crystal; space group; case; functional; remark; result; experiment
Y3PSb2; P-3m1; -; LAK; -; computed VBM–CBM gap 0.00 eV; -
intermetallic Ti2TaAl; P4/mmm; -; r2SCAN; -; bulk modulus 132 GPa; -
Hf4TiC5 (hafnium titanium carbide); R-3m; -; PET-OMat-S (machine-learned potential); -; volume per atom 12.1 Å³/atom; -
C4S6; P21/c; under 1.5 GPa; PET-OMAD-S+D3(BJ) (machine-learned potential); -; volume per atom 15.4 Å³/atom; -
BiNbO4 (bismuth niobium oxide); P2/c; -; PBEsol; -; volume per atom 13.0 Å³/atom; BiNbO4 (P-1): volume = 13.55 Å³/atom (diffraction)
intermetallic Nb2VW3; P4/mmm; -; PBEsol; -; bulk modulus 253 GPa; -
Pb3MgTeS2Se; P1; -; HSE06; -; longest Te bond length in the first coordination shell 3.380 Å; -
GaAlP2Te4Se4; P1; [100] axis strained uniaxially by +1%; HSE06; -; "longest Se bond length in the first coordination shell 2.445 Å; average strain perpendicular to the loading direction -0.253 %"; -
Pb2ZrTiO6 (lead zirconium titanium oxide); P4/mmm; -; r2SCAN; doubtful; m_e* 0.82 m₀; -
Al3Ga3As2Sb4; P3m1; -2.4% (10-10) biaxial strain, out-of-plane dimension fixed; PBEsol; -; "strain energy 14.40 meV atom⁻¹; average in-plane stress (σ_xx + σ_yy)/2 (tensile > 0) -3.666 GPa"; -
AgSrTeBr; P4/nmm; same cell size and shape as SrAgTeCl; r2SCAN; doubtful: two programs disagree under PBEsol; m_e* 0.23 m₀; -
SiNH6F; R3m; under 1 GPa; B3PW91; -; computed VBM–CBM gap 7.03 eV; -